Computed values

Phosphorus substituting for sulfur (site 6 of 9) in monoclinic tantalum trisulfide (1/36 substitution) was studied in PBE+D3(BJ), where its density of states within about 0.4 eV of the Fermi level equals 0.124 states/eV per atom.

Within PBE, Cu substituting for Ir in fcc Ir (Fm-3m) (1 in 27) is found to have a density of states within about 0.4 eV of the Fermi level of 1.024 states/eV per atom.

Within PBE, Si2CGe (P-4m2) is found to have a density of states within about 0.4 eV of the Fermi level of 0.178 states/eV per atom.

Within WC, a neutral barium vacancy in double perovskite barium magnesium rhenium oxide (calculated in a cell of 30 atoms) (remark: doubtful) is found to have a density of states within about 0.4 eV of the Fermi level of 0.185 states/eV per atom.

Within PBEsol, Al2 B1 In1 Sb4 (R3m, rhombohedral) (remark: doubtful) is found to have a density of states within about 0.4 eV of the Fermi level of 0.089 states/eV per atom.

Hf2 S1 Se4 Te1 Zr1 (Cm, monoclinic) was studied in rev-vdW-DF2, where its density of states within about 0.4 eV of the Fermi level equals 0.171 states/eV per atom and its energy of mixing from Hf2ZrSSe5 and Hf2ZrSTe5 in the Cm structure equals 1.159 meV/atom.

Within MS2, Zn substituting for As (8-fold site) in YCuAs2 (P4/nmm) (1 in 16) is found to have a density of states within about 0.4 eV of the Fermi level of 0.203 states/eV per atom.

Pt3 Se5 Te1 (R3, rhombohedral) was studied in LDA (remark: doubtful), where its density of states within about 0.4 eV of the Fermi level equals 0.285 states/eV per atom.

A neutral hafnium vacancy (next to 6 Se) in Hf1 Se1 Te1 (P3m1, trigonal) (calculated in a cell of 36 atoms) was studied in LDA, where its density of states within about 0.4 eV of the Fermi level equals 0.401 states/eV per atom.

Within PBEsol, Al substituting for Ni in PtNi2 (P-3m1) (25% Al) is found to have a density of states within about 0.4 eV of the Fermi level of 1.137 states/eV per atom, a spin polarisation near the Fermi level of -38.59 %, a net spin moment of the cell of 1.417 μB and a largest spin moment on one atom of 0.710 μB.

Al1 Zn3 (P63/mmc, hexagonal) was studied in r2SCAN, where its density of states within about 0.4 eV of the Fermi level equals 0.289 states/eV per atom.

Within r²SCAN+D3(BJ), α-silver(II) fluoride (Pbca, orthorhombic) is found to have a density of states within about 0.4 eV of the Fermi level of 0.518 states/eV per atom.

A neutral molybdenum vacancy in Mo1 N2 V1 (P63/mmc, hexagonal) (calculated in a cell of 32 atoms) was studied in r2SCAN, where its density of states within about 0.4 eV of the Fermi level equals 0.255 states/eV per atom.

A neutral copper interstitial defect in Al1 In5 N2 Sb4 (Pm, monoclinic) (calculated in a cell of 24 atoms) was studied in LDA, where its density of states within about 0.4 eV of the Fermi level equals 0.207 states/eV per atom.

Within RPBE, magnesium substituting for hafnium in AlB2-type hafnium diboride (P6/mmm, hexagonal) (dopant: Mg, 25%) is found to have a density of states within about 0.4 eV of the Fermi level of 0.148 states/eV per atom.

Within PBE, a neutral silver vacancy in Ag1 Al3 (Pm-3m, cubic) (calculated in a cell of 32 atoms) (remark: doubtful) is found to have a density of states within about 0.4 eV of the Fermi level of 0.391 states/eV per atom.

A neutral O interstitial in L12 Pt3Pb (Pm-3m) (32-atom cell) was studied in PBEsol, where its density of states within about 0.4 eV of the Fermi level equals 0.442 states/eV per atom.

Within PBEsol, C1 Hf2 N3 Ti2 (R-3m, rhombohedral) is found to have a density of states within about 0.4 eV of the Fermi level of 0.293 states/eV per atom.

A neutral platinum vacancy (site 2 of 3) in Ge1 Pd1 Pt1 (P1, triclinic) (calculated in a cell of 27 atoms) was studied in r2SCAN, where its density of states within about 0.4 eV of the Fermi level equals 0.236 states/eV per atom.

Within r²SCAN+D3(BJ), selenium substituting for sulfur (site 4 of 6) in Mo1 Pd1 S6 Ti1 (Cm, monoclinic) (1/18 substitution) is found to have a density of states within about 0.4 eV of the Fermi level of 0.208 states/eV per atom.

Bismuth substituting for tin (next to 11 Ag and 1 Cu) in Ag5 Cu1 Sn2 (P21/m, monoclinic) (dopant: Bi, 12.5%) was studied in LDA (remark: doubtful), where its density of states within about 0.4 eV of the Fermi level equals 0.268 states/eV per atom.

A neutral Se vacancy in NbSnS3Se (P3m1) (24-atom cell) was studied in r²SCAN+rVV10, where its density of states within about 0.4 eV of the Fermi level equals 0.246 states/eV per atom.

Au1 Hg3 S2 (Pmma, orthorhombic) was studied in rSCAN, where its density of states within about 0.4 eV of the Fermi level equals 0.336 states/eV per atom.

Within WC, Ni (nickel) is found to have a density of states within about 0.4 eV of the Fermi level of 1.565 states/eV per atom, a spin polarisation near the Fermi level of -66.90 % and a largest spin moment on one atom of 0.672 μB. Experiment gives it an ordered moment of 0.6 μB (for Ni, reduced to saturation at 0 K).